DFT results

Calculations on InB3N4 (space group #215) with DFT (PBE) yield a mh* (harmonic average over directions) of 0.968 m0, a Voigt–Reuss–Hill shear modulus of 140.6 GPa, a Young's modulus E in the Hill approximation of 357.4 GPa, a C11 of 438.1 GPa and a C12 of 170.9 GPa.
Calculations on CuAlCr4S8 (space group #216) (external pressure of 9 GPa) with DFT (PBEsol) yield a net magnetic moment μ of 0.9 μB per atom.
Calculations on PbTiCSn (space group Pmm2) (at 1 GPa) with DFT-LDA yield a volume of 21 Å3/atom.
Calculations on PbVO2S (space group #123) with DFT (PBE) yield an a-axis lattice constant of 3.908 angstrom, a lattice parameter c of 4.922 angstrom, a volumetric mass density of 7.117 g/cc, a ⟨dNN⟩ of 2.217 angstrom, a shortest Pb–neighbor distance in the first coordination shell of 2.763 angstrom and a longest Pb bond length in the first coordination shell of 2.763 angstrom.
Calculations on Cd2SeTe (space group #164) with r2SCAN meta-GGA yield an a-axis lattice constant of 4.152 angstrom, a lattice parameter c of 20.53 angstrom, a volumetric mass density of 7.013 g/cc, a ⟨dNN⟩ of 2.924 angstrom and a shortest interatomic distance involving Cd of 2.866 angstrom.
Calculations on GeSi13 (space group R3m) (+2% biaxial strain in the (0001) plane) with DFT (PBE) yield a volume of 21 Å3/atom.
With EAM (force field), we obtain for Fe4Ni (space group #69) a Voigt–Reuss–Hill shear modulus of 54.32 GPa and a Young's modulus E in the Hill approximation of 148.1 GPa.
With HSE06@PBE, we obtain for NaC (space group I41/acd) (+0.75% biaxial strain in the (001) plane) a computed minimum direct band gap of 4.759 eV.
Calculations on BaPbO3 (space group #74) (initial symmetry C2/m) with DFT (PBE) yield a volume of 17 Å3/atom. Measurements on it find a volume of 15.44 Å³/atom (diffraction).
Calculations on PbCaTiSnO6 (space group #216) with vdW-DF-C09 yield a volume of 13 Å3/atom.
With DFT (PBEsol), we obtain for VNbC2 (space group #187) ((0001) in-plane biaxial strain of -1%) an a-axis lattice constant of 2.997 angstrom, a lattice parameter c of 5.019 angstrom, a volumetric mass density of 7.139 g/cc, a ⟨dNN⟩ of 2.108 angstrom, a shortest V–neighbor distance in the first coordination shell of 2.076 angstrom and a longest V bond length in the first coordination shell of 2.076 angstrom.
Calculations on a 2D form of GaSe with DFT (PBEsol) (remark: doubtful) yield a computed E_gap of 1.9 eV.
Calculations on In3P2As (space group #25) with GFN1-xTB (tight binding) (remark: without LO-TO splitting) yield a highest phonon wavenumber at q = 0 (without LO–TO splitting) of 345 1/cm.
With DFT (PBEsol), we obtain for AgInSe2 (space group P3m1) a C33 of 73.87 GPa, a C44 of 8.47 GPa, a Voigt-Reuss-Hill Poisson ratio ν_VRH of 0.408, a longitudinal acoustic velocity (polycrystalline average) of 3.337 km/s, a transverse elastic wave velocity in the polycrystal of 1.318 km/s and a Debye temperature derived from elastic moduli of 147.2 K. Measurements on AgInSe2 (chalcopyrite, I-42d) find a Debye temperature of 138 K (single crystal). Measurements on AgInSe2 (tetragonal chalcopyrite, I-42d) find a longitudinal speed of sound of 3.296 km/s (ceramic, ultrasonic resonance interference) and a transverse speed of sound of 1.515 km/s (ceramic, ultrasonic resonance interference).
Calculations on AlGa2N3 (space group #164) (at the lattice parameters of AlSc2N3) with DFT (PBE) yield an electron effective mass m* of 0.23 m0.
With DFT (PBE), we obtain for B1 CaTe a computed minimum direct band gap of 2.620 eV.
With HSE03, we obtain for W6CdSnSe6 (space group #174) a computed E_gap of 0.0 eV.
Calculations on HfZrNbS6 (space group #156) with PBE+D3(BJ) yield a ΔEf of -1.5 eV per atom.
With DFT (PBE), we obtain for TiZr2TaSi4 (space group Pmm2) an a-axis lattice constant of 3.755 angstrom, a unit-cell parameter b of 7.602 angstrom, a lattice parameter c of 4.675 angstrom, a volumetric mass density of 6.515 g/cc, a ⟨dNN⟩ of 2.637 angstrom and a shortest Si–neighbor distance in the first coordination shell of 2.589 angstrom.
Calculations on orthorhombic MnNiGe (space group #62) (uniaxially strained by +1.2% along [010]) with DFT (PBE) yield an a-axis lattice constant of 5.978 angstrom, a unit-cell parameter b of 3.708 angstrom, a lattice parameter c of 7.087 angstrom, a volumetric mass density of 7.875 g/cc, a ⟨dNN⟩ of 2.396 angstrom and a shortest Mn–neighbor distance in the first coordination shell of 2.530 angstrom. When MnNiGe (Pnma) is measured, a = 6.041, b = 3.717, c = 7.078 Å (100 K, synchrotron powder XRD, on the paper's own axes).
With DFT (PBEsol), we obtain for NiPtCu (space group P3m1) a computed E_gap of 0.0 eV.
With PET-OMat-S (machine-learned potential), we obtain for cubic Ag2O (uniaxially strained by +1.6% along [110]) (remark: without LO-TO splitting) a highest phonon wavenumber at q = 0 (without LO–TO splitting) of 529 1/cm. Experiment gives unstrained Ag2O (Pn-3m) a highest zone-centre phonon of 540 cm⁻¹ (powder, 300 K, far-infrared absorption).
Calculations on SnGe2O6 (space group C222) (on the lattice of SnSi2O6) with DFT-LDA yield an electron effective mass m* of 1.08 m0.
With DFT (PBE), we obtain for PbMgS2 (space group P3m1) a volumetric mass density of 4.247 g/cc, a ⟨dNN⟩ of 2.569 angstrom, an a-axis lattice constant of 4.140 angstrom, a lattice parameter c of 7.789 angstrom and a mean Mg-site bond distance (CN = 4) of 2.498 angstrom.